First-principles data

Ge₂Sn₄Se₅Te in P3m1, #156 by N12 -> atomic volume 26.5 Å³/atom
LaInSe₃ in R3m, #160 by HSE06+D3(BJ) -> calculated minimum vertical band gap 1.303 eV
CaSiN₂ in P4/nmm, #129 by MGGAC -> effective mass of electrons 0.47 m₀
LuAlH₆ in R-3m, #166, external pressure of 8 GPa by r²SCAN+D4 (remark: doubtful) -> effective mass of electrons 0.32 m₀
epsilon-FeSi in P2₁3, #198 by r2SCAN -> G_H 168.0 GPa, Young's modulus (Voigt–Reuss–Hill average) 409.9 GPa, elastic constant C11 446.5 GPa, elastic constant C12 142.8 GPa, elastic constant C44 179.7 GPa [expt.: shear modulus 116.5 GPa (ultrasonic interferometry with synchrotron X-rays), Young's modulus 310 GPa, C11 316.7 GPa (single crystal, 300 K), C12 112.9 GPa (single crystal, 292.8 K, ultrasonic pulse-echo), C44 139.2 GPa (single crystal, 6.5 K, ultrasonic pulse-echo)]
Ba2LaIrO6 in C2/m, -1% biaxial strain in the (001) plane by r2SCAN -> lattice parameter a 10.38 Å, b-axis length 5.976 Å, unit cell dimension c 6.143 Å, ρ 7.441 g cm⁻³, ⟨d_NN⟩ 2.178 Å, minimum first-shell coordination distance d_min of O 1.971 Å
HgZn3Se3Te in Imm2 by Stillinger-Weber (force field) -> lowest optical phonon frequency at Γ (imaginary shown as negative) 54.93 cm⁻¹
CoNi5 in Cmmm by MEAM (force field) -> lowest optical phonon frequency at Γ (imaginary shown as negative) 191.4 cm⁻¹
Ti₃SbO₂ in P-3m1, #164, external pressure of 6 GPa by HSE06 -> mean density of states in a window of roughly ±0.2 eV centred on E_F 0.525 states/eV per atom
Mg₃Hg₄Se₂Te₅ in R3m, #160, external pressure of 4 GPa by r2SCAN -> calculated E_g 0.32 eV
Zr2GeC MAX phase in P63/mmc by SG4 -> atomic volume 16.1 Å³/atom
AuAlSTe in I2₁2₁2₁, #24 by WC (remark: doubtful) -> hole eff. mass (directional harmonic avg.) 0.195 m₀
Hf₄Zr₂FeAs₂ in Amm2, #38 by HSE12 -> mean density of states in a window of roughly ±0.2 eV centred on E_F 0.395 states/eV per atom
Cs₃ClBr₂ in P-3m1, #164 by HSE06 -> atomic volume 47.6 Å³/atom
ZrVS₃Se in Pm, #6, -0.75% uniaxial strain parallel to [010] by rVV10 -> lattice parameter a 5.886 Å, b-axis length 3.501 Å, unit cell dimension c 6.152 Å, ρ 4.157 g cm⁻³, ⟨d_NN⟩ 2.468 Å, minimum first-shell coordination distance d_min of V 2.417 Å
Na2Co2TeO6 in C2/m by r²SCAN+rVV10 -> magnetization M 0.55 μB per atom
magnetite (Fe₃O₄), +2% uniaxial deformation along [110], cell otherwise fixed by r2SCAN -> ⟨d_NN⟩ 1.937 Å, minimum first-shell coordination distance d_min of Fe 1.886 Å, longest Fe–X distance (X = first-shell neighbor) 2.081 Å
CaMgMo₂N₆ in P1, #1, -1% biaxial strain parallel to (010) by PBEsol (remark: doubtful: it relaxed to a cell whose proportions differ from the given one's by over 8%) -> hole eff. mass (directional harmonic avg.) 0.960 m₀, ΔE vs. the undeformed cell 1.499 meV per atom, half-trace of the in-plane stress tensor (compression negative) -1.604 GPa
Os₄Rh₅ in I4/mmm, #139, cell parameters taken from Os₄Pt₅ by r²SCAN+rVV10 -> mean density of states in a window of roughly ±0.2 eV centred on E_F 0.839 states/eV per atom
Zr₂TaNbGe₂ in Immm, #71, +1.2% biaxial strain parallel to (001) by PET-OMAD-S (machine-learned potential) -> atomic volume 18.5 Å³/atom
ZnAs₂Te in R3m, #160, -0.5% biaxial strain parallel to (0001) by LDA -> effective mass of electrons 0.19 m₀
Ni₂Cu₂InSn in P-6m2, #187 by WC (remark: doubtful: it includes the strain energy of another functional's geometry) -> ΔE_f -0.04 eV/atom
C18H4I4N4S4 in P-1, at 4 GPa by r²SCAN+rVV10 -> longest N–X distance (X = first-shell neighbor) 1.362 Å, dilatation ΔV/V -15.96 %
La₃Ni₂Sn₇ in Cmmm, #65, -2.4% uniaxial deformation along [010], cell otherwise fixed by PBEsol (remark: doubtful) -> ΔE vs. the undeformed cell 6.762 meV per atom
CdH₁₂TeO₉ in R3, #146 by HSE06 -> atomic volume 9.8 Å³/atom
Ge₅H₁₀N₂Te₂ in C2/c, #15, external pressure of 6 GPa by r²SCAN+rVV10 (remark: doubtful) -> hole eff. mass (directional harmonic avg.) 0.973 m₀
Mg₆SnSSe₆ in R3m, #160 by SevenNet-0 (machine-learned potential) -> elastic constant C44 30.78 GPa, Voigt-Reuss-Hill Poisson ratio ν_VRH 0.292, aggregate compressional wave velocity V_P 4.885 km s⁻¹, v_t (polycrystal) 2.647 km s⁻¹, Debye temperature derived from elastic moduli 316.4 K
Hf2FeIr3 in Cmmm by PBEsol+SOC -> mean density of states in a window of roughly ±0.2 eV centred on E_F 0.810 states/eV per atom, max. atomic spin moment m_s 2.042 μ_B, largest absolute orbital contribution to an atom's magnetic moment 0.079 μ_B
C6H11Cl3O2 in P21/c, at 1 GPa by HSE06+D3 -> lattice parameter a 12.30 Å, b-axis length 4.868 Å, unit cell dimension c 15.96 Å, ρ 1.753 g cm⁻³, ⟨d_NN⟩ 1.166 Å, minimum first-shell coordination distance d_min of O 0.979 Å
alpha-TiCr₂ by PBEsol+DMFT -> maximum PM-phase persistent d-shell moment 0.087 μ_B, maximum instantaneous local moment of a d shell 1.987 μ_B, quasiparticle mass renormalisation 1.221
alpha-Nb₂C in Pnma, #62 by PBEsol -> ΔE_f -0.58 eV/atom [expt.: Nb2C (Co2N type): formation enthalpy -44.5 kcal/mol (298 K)]
CdGa4Sb4Se in R3m by r2SCAN -> ΔE_f -0.33 eV/atom